In₅Ga₂As₇ (I4̄m2) by r²SCAN -> mean atomic volume 26.8 A^3/atom
Sr2GeO4 (Fddd) by GGA-PBEsol -> mean atomic volume 15.8 A^3/atom
MgGa₂SeSTe₂ (P1) by MACE-MPA-0 (machine-learned potential) -> mean atomic volume 29.1 A^3/atom
BaHOCl (P6₃mc) by optB88-vdW -> mean atomic volume 21.9 A^3/atom
MgWRh₂ (P4/mmm) by HSE -> mean atomic volume 14.6 A^3/atom
L12 Pt₃In (Pm3̄m), +2.25% uniaxial strain along [111] by PET-OMAD-S (machine-learned potential) -> mean atomic volume 16.0 A^3/atom; vs observed: unstrained Pt3In (Pm-3m): volume 15.86 Å³/atom (diffraction)
F (I4/m), at 0.5 GPa by PET-OMat-S+D3(BJ) (machine-learned potential) -> mean atomic volume 15.8 A^3/atom
WP₂ (C2/m), -1.5% biaxial strain in the (100) plane by GGA-PBEsol -> mean atomic volume 14.1 A^3/atom; vs observed: unstrained WP2 (C2/m): volume 14.60 Å³/atom (diffraction)